Calculated properties

r²SCAN run on In3Ga2P2As3 (space group R3m) (remark: doubtful: the gap is so narrow that the bands may be inverted) finished: hole effective mass (harmonic mean over directions) = 0.082 m₀
r2SCAN+D3(BJ) run on PNO2Cl6 (space group C2/m) (remark: doubtful) finished: hole effective mass (harmonic mean over directions) = 2.330 m₀
MS0 run on C2Cl4N3P (space group Cmcm), at 1.5 GPa finished: hole effective mass (harmonic mean over directions) = 1.655 m₀
r²SCAN run on Sn2ZrPbO6 (space group P4mm) (remark: doubtful) finished: hole effective mass (harmonic mean over directions) = 0.793 m₀
HSE06+D3 run on HgO (space group P3_221) (remark: doubtful) finished: hole effective mass (harmonic mean over directions) = 1.632 m₀
GGA-PBEsol run on Y2ScGaN4 (space group Fmmm) finished: hole effective mass (harmonic mean over directions) = 0.334 m₀, total-energy difference E − E(ordered Pmm2) = 5.692 meV/atom
GFN1-xTB (tight binding) run on 2H-WSe2 (space group P6_3/mmc) finished: hole effective mass (harmonic mean over directions) = 0.770 m₀ [observed: WSe2 (monolayer, P63/mmc): hole mass = 0.45 m_e (monolayer, temperature dependence of Shubnikov-de Haas oscillation amplitude)]
WC run on TaNbN2 (space group Imm2), -2% biaxial strain in the (001) plane (remark: doubtful: the gap is so narrow that the bands may be inverted) finished: hole effective mass (harmonic mean over directions) = 0.759 m₀
DFT-LDA run on ScAu3O6 (space group P-1) finished: hole effective mass (harmonic mean over directions) = 3.420 m₀
GGA-PBEsol run on NaCa2BiO5 (space group Immm) (remark: doubtful: two programs disagree under PBEsol) finished: hole effective mass (harmonic mean over directions) = 2.027 m₀
rVV10 run on C4H6Cl10Ge4 (space group P-1) finished: hole effective mass (harmonic mean over directions) = 1.605 m₀, Hill shear modulus = 5.84 GPa, Hill-averaged Young's modulus = 15.16 GPa, νH = 0.297
rVV10 run on C6H2Br2N2O (space group P2_12_12_1), at 4 GPa (remark: doubtful) finished: hole effective mass (harmonic mean over directions) = 4.667 m₀
rVV10 run on C18H12N4 (space group P-1), at 0.5 GPa (remark: doubtful) finished: hole effective mass (harmonic mean over directions) = 0.666 m₀
GGA-PBEsol run on In2GeF6 (space group C2/m) finished: hole effective mass (harmonic mean over directions) = 1.017 m₀, median energy of optical excitations = 4.936 eV
LAK run on AlB4N5 (space group I-4m2), -1% biaxial strain parallel to (100) finished: hole effective mass (harmonic mean over directions) = 0.961 m₀, strain energy Es = 4.120 meV/atom, ⟨σ∥⟩ (tension positive) = -9.202 GPa
rVV10 run on C6H14N4O6 (space group P2_1/c), +1.5% biaxial strain parallel to (100) (remark: doubtful) finished: hole effective mass (harmonic mean over directions) = 5.542 m₀